Computed values

crystal; symmetry; system; observed; functional; remark; electron effective mass m* [mₑ]
rhombohedral HfSHBr; R3m; -; -; r2SCAN+D3(BJ); -; 0.77
tetragonal K2AsOF5; I4mm; -; -; DFT (PBEsol); -; 0.85
HgAlSCl; P3m1; -; -; HISS+SOC; -; 0.28
zinc-blende cadmium(II) selenide; -; -; CdSe (F-43m): electron mass 0.119 m_e (film, doped, 10.5 nm, 4.2 K, cyclotron resonance); r2SCAN+D3(BJ)-ATM; -; 0.10
Rb2IBrF2; Cmcm; -; -; r2SCAN meta-GGA; -; 1.02
orthorhombic AuGaTe2; Ibam; free-standing 2D crystal, layer number N = 1; -; r2SCAN+D3(BJ); -; 0.23
orthorhombic SiSe (silicon monoselenide); Cmc2_1; free-standing 2D crystal, layer number N = 1; -; DFT-LDA; -; 0.61
rhombohedral Tl2MnSnBr6; R-3; -; -; DFT-LDA; doubtful; 0.90
monoclinic Sc3Ag3Te2Se4; C2/m; -; -; r2SCAN meta-GGA; doubtful; 0.64
monoclinic HgMgZn2Te4; Pm; -; -; HSE06 hybrid DFT; -; 0.11
monoclinic Cd2Si2PAs3; C2; -; -; r2SCAN meta-GGA; -; 0.12
triclinic MgCd3HgSeTe4; P1; -; -; r2SCAN meta-GGA; -; 0.10
monoclinic SrGe2I6; C2/m; -; -; HLE16; -; 0.76
orthorhombic SrScCuTe3; Cmcm; -; -; r2SCAN meta-GGA; -; 0.62
YVO4; I41/amd; -; -; DFT (PBEsol); -; 1.11
triclinic Zn12SbAs7O24; P1; -; -; r2SCAN meta-GGA; -; 2.99
rhombohedral Cs5CuAs2; R-3m; -; -; HSE12s; -; 0.22
hexagonal SrNiO3; P63/mmc; -; -; HISS+SOC; -; 1.25
monoclinic PbAtI; Cm; -; -; rVV10; -; 0.24
rhombohedral Rb2CdSnCl6; R-3; -; -; TASK; -; 0.39
monoclinic Mg2CdZnSe4; Cm; -; -; DFT-LDA; -; 0.13
triclinic Cu2Al2Se2TeS; P1; -; -; HSE06 hybrid DFT; -; 0.21
monoclinic CuIrS2; P2_1/m; -; -; LDA+U; -; 0.33
rhombohedral La2SeF2Cl2; R-3m; free-standing 2D crystal, 2-layer-thick film; -; rVV10; -; 0.83
Cs2As2P; Fmmm; -; -; PBEsol+D3(BJ); -; 0.50
Rb2AgRhCl6; Fm-3m; -; -; MS-B86bl; -; 0.44
Mg3ZnTe4; Cm; -; -; HSE06 hybrid DFT; -; 0.19
triclinic RbCdSbBr5Cl; P1; -; -; rSCAN; -; 1.13
monoclinic Mg2Cd2HgSeTe4; C2; -; -; GLLB-SC; -; 0.14
triclinic Pb6Te3SeBr4; P1; -; -; r2SCAN meta-GGA; -; 0.29
monoclinic CsKI2O6; Pm; -; -; DFT (PBEsol); -; 0.51
rhombohedral RbNaTlBi; R3m; -; -; DFT (PBEsol); -; 0.29